{"formula": "ScTaO₄", "sg": "Cmmm", "xc": "SevenNet-0 (machine-learned potential)", "shear modulus (Hill average) [GPa]": 81.04, "Young's modulus (Hill average) [GPa]": 211.1, "Poisson's ratio (Hill average)": 0.303, "longitudinal speed of sound in a polycrystal [km/s]": 6.611, "transverse speed of sound in a polycrystal [km/s]": 3.517, "elastic Debye temperature [K]": 507.6}
{"formula": "YScAlN3", "sg": "P3m1", "xc": "MACE-MPA-0 (machine-learned potential)", "shear modulus (Hill average) [GPa]": 115.6, "Young's modulus (Hill average) [GPa]": 288.3, "elastic constant C11 [GPa]": 349.7, "elastic constant C12 [GPa]": 124.3, "elastic constant C13 [GPa]": 83.35, "elastic constant C33 [GPa]": 428.6}
{"formula": "Cu₂GaScO₄", "sg": "P3̄m1", "xc": "r2SCAN", "shear modulus (Hill average) [GPa]": 54.18, "Young's modulus (Hill average) [GPa]": 145.9, "elastic constant C11 [GPa]": 227.3, "elastic constant C12 [GPa]": 84.97, "elastic constant C13 [GPa]": 107.4}
{"formula": "ZnSnPAs", "sg": "I2₁2₁2₁", "xc": "MACE-MPA-0 (machine-learned potential)", "shear modulus (Hill average) [GPa]": 28.73, "Young's modulus (Hill average) [GPa]": 75.30}
{"formula": "Ag₃AuCu₂Sn₂", "sg": "Amm2", "xc": "PET-OMat-S (machine-learned potential)", "shear modulus (Hill average) [GPa]": 18.17, "Young's modulus (Hill average) [GPa]": 50.81, "Poisson's ratio (Hill average)": 0.398, "longitudinal speed of sound in a polycrystal [km/s]": 3.241, "transverse speed of sound in a polycrystal [km/s]": 1.334, "elastic Debye temperature [K]": 171.5}
{"formula": "ScCuOTe", "sg": "Pmm2", "xc": "PBE", "shear modulus (Hill average) [GPa]": 35.43, "Young's modulus (Hill average) [GPa]": 91.45, "Poisson's ratio (Hill average)": 0.291, "longitudinal speed of sound in a polycrystal [km/s]": 4.624, "transverse speed of sound in a polycrystal [km/s]": 2.512, "elastic Debye temperature [K]": 314.7}
{"formula": "HfSnS₄", "sg": "P3̄m1", "case": "cell parameters taken from HfSnSe₄", "xc": "PBE+D3(BJ)", "shear modulus (Hill average) [GPa]": 15.85, "Young's modulus (Hill average) [GPa]": 35.69, "elastic constant C11 [GPa]": 98.20, "elastic constant C12 [GPa]": 14.80, "elastic constant C13 [GPa]": -1.13}
{"formula": "Fe", "sg": "Fm3̄m", "xc": "PET-OMat-S (machine-learned potential)", "shear modulus (Hill average) [GPa]": 99.60, "Young's modulus (Hill average) [GPa]": 228.1, "elastic constant C11 [GPa]": 166.7, "elastic constant C12 [GPa]": 77.17, "elastic constant C44 [GPa]": 168.7, "Poisson's ratio (Hill average)": 0.145, "measured": "Fe (Im-3m): shear modulus = 81.6 GPa (293 K, soft), Young's modulus = 210 GPa (welded), Poisson's ratio = 0.279 (polycrystal)"}
{"formula": "CdMg4S5", "sg": "R3m", "xc": "PET-MAD-S 1.6 (machine-learned potential)", "shear modulus (Hill average) [GPa]": 19.22, "Young's modulus (Hill average) [GPa]": 51.95, "elastic constant C11 [GPa]": 86.13, "elastic constant C12 [GPa]": 49.18, "elastic constant C13 [GPa]": 40.19, "elastic constant C33 [GPa]": 93.58}
{"formula": "rock-salt SnTe", "sg": "Fm-3m", "xc": "PET-OMAD-S (machine-learned potential)", "shear modulus (Hill average) [GPa]": 21.67, "Young's modulus (Hill average) [GPa]": 55.76, "elastic constant C11 [GPa]": 123.2, "elastic constant C12 [GPa]": 3.70, "elastic constant C44 [GPa]": 9.21, "Poisson's ratio (Hill average)": 0.286, "measured": "shear modulus = 20.8 GPa (isotropic average of measured elastic constants), Young's modulus = 51.2 GPa (ultrasonic pulse echo), C11 = 109.3 GPa (298 K), C12 = 7.5 GPa (298 K), C44 = 11.33 GPa (rock salt, 300 K), Poisson's ratio = 0.267 (isotropic average of measured elastic constants)"}
{"formula": "BaAl₂HfO₆", "sg": "P4/mmm", "xc": "MACE-MPA-0 (machine-learned potential)", "shear modulus (Hill average) [GPa]": 89.82, "Young's modulus (Hill average) [GPa]": 231.0, "elastic constant C11 [GPa]": 274.1, "elastic constant C12 [GPa]": 174.2, "elastic constant C13 [GPa]": 106.6, "elastic constant C33 [GPa]": 298.3}
{"formula": "GePbC₂", "sg": "P6̄m2", "xc": "LDA", "shear modulus (Hill average) [GPa]": 38.32, "Young's modulus (Hill average) [GPa]": 97.79, "elastic constant C11 [GPa]": 317.0, "elastic constant C12 [GPa]": 155.2, "elastic constant C13 [GPa]": 15.27}
{"formula": "InTe", "sg": "P63/mmc", "xc": "revPBE+D3(BJ)", "shear modulus (Hill average) [GPa]": 14.90, "Young's modulus (Hill average) [GPa]": 37.75, "elastic constant C11 [GPa]": 53.71, "elastic constant C12 [GPa]": 17.98, "elastic constant C13 [GPa]": 12.99}
{"formula": "MgAg₂Al", "sg": "Fm3̄m", "xc": "PET-OMat-S (machine-learned potential)", "shear modulus (Hill average) [GPa]": 25.56, "Young's modulus (Hill average) [GPa]": 69.11, "elastic constant C11 [GPa]": 89.34, "elastic constant C12 [GPa]": 72.13, "elastic constant C44 [GPa]": 50.86, "Poisson's ratio (Hill average)": 0.352}
{"formula": "CuAu-ordered InGaP2", "sg": "P-4m2", "xc": "MACE-MPA-0 (machine-learned potential)", "shear modulus (Hill average) [GPa]": 36.21, "Young's modulus (Hill average) [GPa]": 93.49, "elastic constant C11 [GPa]": 126.9, "elastic constant C12 [GPa]": 38.45, "elastic constant C13 [GPa]": 57.80, "elastic constant C33 [GPa]": 108.5}
{"formula": "TlLuTe₂", "sg": "R3̄m", "xc": "PET-OMat-S (machine-learned potential)", "shear modulus (Hill average) [GPa]": 18.45, "Young's modulus (Hill average) [GPa]": 46.25, "elastic constant C11 [GPa]": 56.35, "elastic constant C12 [GPa]": 16.25, "elastic constant C13 [GPa]": 21.43, "elastic constant C33 [GPa]": 50.23}
{"formula": "CuAu-ordered GaAlN₂", "sg": "P4̄m2", "xc": "PBE", "shear modulus (Hill average) [GPa]": 110.8, "Young's modulus (Hill average) [GPa]": 276.5, "elastic constant C11 [GPa]": 366.8, "elastic constant C12 [GPa]": 43.13, "elastic constant C13 [GPa]": 139.7}
{"formula": "HgSe₂", "sg": "Pa3̄", "xc": "PET-OMAD-S (machine-learned potential)", "shear modulus (Hill average) [GPa]": 11.73, "Young's modulus (Hill average) [GPa]": 32.63, "elastic constant C11 [GPa]": 59.41, "elastic constant C12 [GPa]": 44.78, "elastic constant C44 [GPa]": 16.11}
{"formula": "Sn2SiGe3", "sg": "Cm", "xc": "PET-OMAD-S (machine-learned potential)", "shear modulus (Hill average) [GPa]": 28.90, "Young's modulus (Hill average) [GPa]": 73.90, "Poisson's ratio (Hill average)": 0.279, "Vickers hardness (empirical estimate) [GPa]": 4.364, "longitudinal speed of sound in a polycrystal [km/s]": 4.264, "transverse speed of sound in a polycrystal [km/s]": 2.362}
{"formula": "LaYS₃", "sg": "P3m1", "xc": "PET-OMAD-S (machine-learned potential)", "shear modulus (Hill average) [GPa]": 17.63, "Young's modulus (Hill average) [GPa]": 48.47, "elastic constant C11 [GPa]": 87.73, "elastic constant C12 [GPa]": 64.97, "elastic constant C13 [GPa]": 50.09, "elastic constant C33 [GPa]": 78.85}
{"formula": "Zn₂SeTe", "sg": "R3m", "xc": "PET-OMat-S (machine-learned potential)", "shear modulus (Hill average) [GPa]": 22.72, "Young's modulus (Hill average) [GPa]": 58.79, "elastic constant C11 [GPa]": 83.46, "elastic constant C12 [GPa]": 31.83, "elastic constant C13 [GPa]": 27.23, "elastic constant C33 [GPa]": 88.90}
{"formula": "Ca₂Hf₂SnCl₅", "sg": "Immm", "xc": "PET-OMat-S (machine-learned potential)", "shear modulus (Hill average) [GPa]": 19.28, "Young's modulus (Hill average) [GPa]": 50.95}
{"formula": "NbTi₃Si₂Ge₂", "sg": "Pmmm", "xc": "MACE-MPA-0 (machine-learned potential)", "shear modulus (Hill average) [GPa]": 49.18, "Young's modulus (Hill average) [GPa]": 131.6}
{"formula": "Ba₂BiVO₆", "sg": "I4/m", "xc": "PET-OMat-S (machine-learned potential)", "shear modulus (Hill average) [GPa]": 43.34, "Young's modulus (Hill average) [GPa]": 116.5, "elastic constant C11 [GPa]": 189.7, "elastic constant C12 [GPa]": 92.58, "elastic constant C13 [GPa]": 84.28, "elastic constant C33 [GPa]": 222.9}